DFT results

With PBE+U, we obtain for NaCo₂SbO₄ (space group #129) a lattice constant a of 7.212 Å and a lattice constant c of 4.748 Å.

Calculations on Ti₂Pt₂GeSi (space group #160) (biaxial ε∥ = +2%, (112̄0) plane) with optB88-vdW yield a hole mass (harmonic mean over directions) of 0.685 m_e.

Calculations on WO3 (space group Cmcm) (+3.6% uniaxial strain along [001]) with r2SCAN yield a calculated band gap of 1.24 eV. Measurements on unstrained WO3 (monoclinic, P21/c) find a band gap of 2.8 eV.

Calculations on MgZn₂S₃ (space group #8) (Imm2 ordering) with LDA yield a volume of 19.7 Å³/atom.

Calculations on PtNi₃Ge₂Si₂ (space group #6) with PET-OMat-S (machine-learned potential) yield a volume of 13.7 Å³/atom.

Calculations on CdTe (space group #181) (-2% [0001] uniaxial strain) with PBEsol yield a volume of 30.4 Å³/atom. Experiment gives unstrained CdTe (F-43m) a volume of 34.01 Å³/atom (diffraction).

Calculations on wurtzite BeSe (space group P63mc) with GW (G0W0@PBE) yield a calculated band gap of 4.50 eV. In the lab, BeSe (F-43m) shows a band gap of 4.0 eV.

Calculations on a 2D form of GaSe with r2SCAN yield an electron affinity of 3.58 eV.

With PBE, we obtain for Ca₂SnO₄ (space group #55) (under uniaxial strain of -1.5% in the [001] direction, other dimensions fixed) (remark: without LO-TO splitting) a highest zone-center phonon frequency of 588 cm-1.

Calculations on SnZn₄O₅ (space group #160) with PBE yield a formation energy of -1.30 eV/atom.

Calculations on Al₄Mn (space group #166) (4.5 GPa) with PBE yield a net magnetic moment of 0.35 μB/atom.

With BLYP, we obtain for ScB₃P₄ (space group #160) (3 GPa) a density of states within about 0.2 eV of the Fermi level of 0.508 states/eV per atom.